DFT results

Crystal & Symmetry & System & Theory & Result & measured \\
\hline
orthorhombic NaEuAg2Cu2Ge4 & C222, orthorhombic & - & HSEsol & magnetic moment 0.69 μB/atom & - \\
beta-W-type Nb3In & - & +2% biaxial strain in the (001) plane, other dimensions held & SCAN & density of states within about 0.2 eV of the Fermi level 1.497 states/eV per atom & - \\
rhombohedral In3BP4 & R-3m, rhombohedral & at 6 GPa & LDA (VWN) & density of states within about 0.2 eV of the Fermi level 0.406 states/eV per atom & - \\
tetragonal AgGaSe2 (silver gallium diselenide) & P-4m2, tetragonal & - & AFQMC & cohesive energy 3.259 eV/atom & AgGaSe2 (I-42d): cohesive energy = 3.651 eV per atom (mass spectrometry) \\
hexagonal YTeF & P6_3/mmc, hexagonal & +3.6% uniaxial strain along [11-20], other dimensions held & DFT-r2SCAN & calculated smallest direct gap 1.503 eV & - \\
monoclinic KAlTe2 & C2/c, monoclinic & - & DFT-PBEsol & elastic Debye temperature 134.8 K & - \\
tetragonal Rh4CoAl5 & P4/mmm, tetragonal & - & DFT-r2SCAN & magnetic moment 0.05 μB/atom & - \\
rhombohedral SnGeSc4Te8 & R3m, rhombohedral & - & PET-MAD-S 1.6 (machine-learned potential) & lowest optical phonon at the zone centre (negative if imaginary) 44.86 cm⁻¹ & - \\
tetragonal Tl2ZnF4 & I4/mmm, tetragonal & +2% biaxial strain in the (001) plane & GLLB-SC & calculated smallest direct gap 6.629 eV & - \\
cubic Cs2CeI6 & Fm-3m, cubic & - & PET-OMat-S (machine-learned potential) & volume 50.7 Å³/atom & - \\
rock-salt TaC & Fm-3m & - & AM05 & volume 10.9 Å³/atom & volume = 11.04 Å³/atom (diffraction) \\
MnFe2Pd2Ni7 & Pmm2 & -3% biaxial strain in the (001) plane & DFT-PBEsol & lattice constant a 3.474 Å; lattice constant b 3.488 Å; lattice constant c 11.07 Å; density 9.784 g/cm³; mean distance to the nearest neighbour 2.460 Å; shortest distance from Pd to its first shell of neighbours 2.462 Å & - \\